Simulation summary

[PET-OMat-S (machine-learned potential)] SrCaSb4 in P-1, -1% biaxial strain in the (001) plane (remark: without LO-TO splitting): highest-frequency Γ mode without LO–TO splitting = 163 cm^-1
[r2SCAN+D3(BJ)] Sn2S3Se in C2/m (remark: without LO-TO splitting): highest-frequency Γ mode without LO–TO splitting = 333 cm^-1
[GGA-PBEsol] ScTa2Al4 intermetallic in I4/mmm, no. 139 (remark: without LO-TO splitting): highest-frequency Γ mode without LO–TO splitting = 414 cm^-1
[DFT-LDA] cesium yttrium thallium telluride (CsY2TlTe4) in P-6m2, no. 187 (remark: without LO-TO splitting): highest-frequency Γ mode without LO–TO splitting = 196 cm^-1
[r²SCAN] OsGa3 in P42/mnm (remark: without LO-TO splitting): highest-frequency Γ mode without LO–TO splitting = 308 cm^-1
[PET-MAD-S 1.6+D3(BJ) (machine-learned potential)] beryllium zinc tin nitride (BeZnSn2N4) in I-4, no. 82 (remark: without LO-TO splitting): highest-frequency Γ mode without LO–TO splitting = 679 cm^-1
[r²SCAN] indium tin sulfide (In4SnS3) in I4/mmm, no. 139 (remark: without LO-TO splitting): highest-frequency Γ mode without LO–TO splitting = 207 cm^-1
[MACE-MPA-0 (machine-learned potential)] scandium indium aluminum nitride (ScInAl2N4) in C2/m, no. 12 (remark: without LO-TO splitting): highest-frequency Γ mode without LO–TO splitting = 624 cm^-1
[PET-OMat-S (machine-learned potential)] ordered Ti0.2Zr0.8 in R-3m, no. 166 (remark: without LO-TO splitting): highest-frequency Γ mode without LO–TO splitting = 164 cm^-1
[PET-OMAD-S (machine-learned potential)] Sc4AsSb2Bi in P2/m, no. 10, -3.6% equibiaxial strain in (001) (remark: without LO-TO splitting): highest-frequency Γ mode without LO–TO splitting = 262 cm^-1
[r²SCAN] chalcopyrite silver aluminum selenide, ε_[001] = +2%, uniaxial (remark: without LO-TO splitting): highest-frequency Γ mode without LO–TO splitting = 357 cm^-1
[PET-MAD-S 1.6+D3(BJ) (machine-learned potential)] AcGaF6 in R-3m, at 12 GPa (remark: without LO-TO splitting): highest-frequency Γ mode without LO–TO splitting = 671 cm^-1
[PET-MAD-S 1.6 (machine-learned potential)] CaAgKSeS in P-1, no. 2 (remark: without LO-TO splitting): highest-frequency Γ mode without LO–TO splitting = 331 cm^-1
[r²SCAN] europium iron cobalt phosphide (EuFeCoP2) in I-4m2, no. 119 (remark: without LO-TO splitting): highest-frequency Γ mode without LO–TO splitting = 417 cm^-1
[GGA-PBEsol] Sc3CoIn2 intermetallic in P4/mmm, no. 123 (remark: without LO-TO splitting): highest-frequency Γ mode without LO–TO splitting = 270 cm^-1
[MACE-MPA-0 (machine-learned potential)] PbCdAg2S2Se2 in Fmm2, no. 42 (remark: without LO-TO splitting): highest-frequency Γ mode without LO–TO splitting = 254 cm^-1
[r²SCAN] antiperovskite SnCa3O, +0.75% equibiaxial strain in (111) (remark: without LO-TO splitting): highest-frequency Γ mode without LO–TO splitting = 292 cm^-1
[HSE] cadmium mercury zinc telluride (Cd3HgZn2Te6) in Cm, no. 8, +2% equibiaxial strain in (100) (remark: without LO-TO splitting): highest-frequency Γ mode without LO–TO splitting = 170 cm^-1
[r²SCAN] MoIr intermetallic in P4/mmm, no. 123 (remark: without LO-TO splitting): highest-frequency Γ mode without LO–TO splitting = 164 cm^-1
[r²SCAN] GaB4P4Sb in I-4, no. 82 (remark: without LO-TO splitting): highest-frequency Γ mode without LO–TO splitting = 736 cm^-1
[PET-OMAD-S (machine-learned potential)] Ta3Ir intermetallic in Pm-3n, no. 223, lattice fixed to that of Mo3Ir (remark: without LO-TO splitting): highest-frequency Γ mode without LO–TO splitting = 293 cm^-1
[GGA-PBEsol] BaO2 in Cmcm, -3.6% uniaxial strain along [010], other dimensions held (remark: without LO-TO splitting): highest-frequency Γ mode without LO–TO splitting = 906 cm^-1 [observed: unstrained BaO2 (I4/mmm): highest zone-centre phonon 843 cm⁻¹ (powder, Raman)]
[Tersoff (force field)] ordered Si0.4375Ge0.5625 in P3m1, no. 156 (remark: without LO-TO splitting): highest-frequency Γ mode without LO–TO splitting = 503 cm^-1
[GGA-PBEsol] In2Ga2AsP3 in R3m, at 0.5 GPa (remark: without LO-TO splitting): highest-frequency Γ mode without LO–TO splitting = 461 cm^-1